DFT results

Mg$_{2}$CuInS$_{4}$ (space group I$\bar{4}$2m, no. 121) / r²SCAN+D3(BJ)-ATM / average ε$_{∞}$: 5.418 / direction-averaged n(0): 2.328
YLuPdZnO$_{6}$ (space group R3, no. 146) / GGA-PBEsol / average ε$_{∞}$: 6.946 / direction-averaged n(0): 2.635
ZrSn$_{2}$Se$_{6}$ (space group R$\bar{3}$, no. 148) / PET-MAD-S 1.6 (machine-learned potential) (remark: doubtful: it includes the strain energy of another functional's geometry) / formation enthalpy: -0.77 eV/atom
ZrCuSi (space group P$\bar{6}$m2, no. 187) / HSE / V/N: 16.0 Å^3/atom
Pb$_{3}$TeO$_{4}$I$_{2}$ (space group Amm2, no. 38) / GGA-PBEsol / ε(0): 30.4
scheelite zirconium orthogermanate, under biaxial strain of -1.5% in the (001) plane / HSE / strain component in the direction normal to (001): 1.361 %
InGa5P3Sb3 (space group P3m1) / r²SCAN / V/N: 25.4 Å^3/atom
β-cadmium diphosphide (space group P4$_{3}$2$_{1}$2, no. 96) / HSE / calculated lowest direct bandgap: 2.316 eV; vs expt.: band gap 2.02 eV (single crystal, 293 K)
Hf$_{4}$CoAg (space group P4/mmm, no. 123) / HSE / lowest zone-centre optic mode frequency (negative when imaginary): 58.70 cm^-1
FrCs$_{4}$HBr$_{4}$ (space group I4/m, no. 87) / r²SCAN / V/N: 46.9 Å^3/atom
KAuS$_{2}$ (space group P4/mbm, no. 127) / HSE / formation enthalpy: -0.60 eV/atom
Zr$_{2}$VN$_{3}$ (space group Immm, no. 71) / MACE-MPA-0 (machine-learned potential) / V/N: 11.3 Å^3/atom
LiPd$_{2}$Au$_{9}$ (space group P$\bar{3}$m1, no. 164) / PET-OMat-S (machine-learned potential) / lowest zone-centre optic mode frequency (negative when imaginary): 47.98 cm^-1
ScInAlN3 (space group P3m1), -1% biaxial strain in the (0001) plane / PET-OMat-S (machine-learned potential) / strain energy E$_{s}$: 3.174 meV per atom / ⟨σ$_{∥}$⟩ (tension positive): -4.723 GPa
Co$_{3}$PtN (space group Pm$\bar{3}$m, no. 221), under biaxial strain of +2% in the (001) plane / LDA (VWN) / total magnetic moment per atom: 1.00 Bohr magnetons per atom
Sc$_{2}$HfN$_{2}$ (space group R$\bar{3}$m, no. 166) / BEEF-vdW (remark: without LO-TO splitting) / highest phonon wavenumber at q = 0 (without LO–TO splitting): 497 cm^-1